DFT results

OFR2 run on Na2SrGeS4 (space group R3c) finished: V/N = 22.7 A^3/atom [measured: volume 23.15 Å³/atom (296 K, diffraction)]
r2SCANh run on AlN (aluminum nitride) (space group F-43m) finished: ΔHf = -1.63 eV atom⁻¹ [measured: AlN (hexagonal, P63mc): formation enthalpy -318 kJ/mol (298 K)]
optB88-vdW run on CaAlSiN3 (space group Cc) finished: cell length a = 9.885 Å, lattice parameter b = 5.673 Å, unit cell dimension c = 5.059 Å, unit-cell angle β = 90.13 degrees
RPA run on rock salt sodium fluoride (space group Fm-3m), on the r2SCAN structure finished: E_coh = 3.83 eV atom⁻¹ [measured: cohesive energy 182 kcal/mol (six-coordinate structure)]